{"formula": "Mg2Cd2SeTe3", "sg": "P3m1", "xc": "DFT-PBEsol", "V/N [Å³ per atom]": 32.0}
{"formula": "solid hydrogen peroxide (HO)", "xc": "rVV10", "V/N [Å³ per atom]": 7.6, "measured": "volume 8.24 Å³/atom (diffraction)"}
{"formula": "WMoO5", "sg": "I4mm", "xc": "DFT (LDA)", "V/N [Å³ per atom]": 17.3}
{"formula": "AuCu4", "sg": "I4/m", "xc": "EAM (force field)", "V/N [Å³ per atom]": 12.9}
{"formula": "GaAuSe2", "sg": "I-42m", "xc": "SevenNet-l3i5 (machine-learned potential)", "V/N [Å³ per atom]": 27.9}
{"formula": "Co4NiAu", "sg": "P4/mmm", "xc": "MACE-MPA-0 (machine-learned potential)", "V/N [Å³ per atom]": 12.3}
{"formula": "Sc3RhNi2", "sg": "P4/mmm", "xc": "vdW-DF", "V/N [Å³ per atom]": 16.5}
{"formula": "GaAu2BaGe", "sg": "I-4m2", "case": "-1.5% biaxial strain in the (110) plane", "xc": "DFT-PBEsol", "V/N [Å³ per atom]": 22.3}